Formula, Space group, System, Functional, Result, lab value
KB2H7, Iba2, -, r2SCAN, E_form -0.27 eV per atom, -
double perovskite strontium aluminum tantalate, -, no spin, PBE, compression modulus 170 GPa, -
Li3Fe2P3O8, "Pm, monoclinic", element: Fe, PBEsol+U+V (U and V by linear response), maximum atomic moment m_max within PBEsol+U+V 3.29 Bohr magnetons, -
KBaCo2O5, "Cm, monoclinic", -, r2SCAN+U, largest site-resolved magnetic moment 2.85 Bohr magnetons; magnetization 0.00 T; energy of the lowest non-ferromagnetic order relative to the ferromagnetic state -286 meV per magnetic atom, -
GaMo4S8, "R3m, rhombohedral", -, PBE, V/N 18.2 Å³ per atom, GaMo4S8 (F-43m): volume 17.77 Å³/atom (diffraction)
BaReO3Cl3, Cm, -, r2SCAN+rVV10, V/N 21.7 Å³ per atom, -
Ba2VO4, "I4/mmm, tetragonal", -, r2SCAN+U, theoretical smallest direct gap 1.27 eV, -
La5CAs3, "P63/mcm, hexagonal", -, r2SCAN, magnetization M 0.00 μ_B/atom, -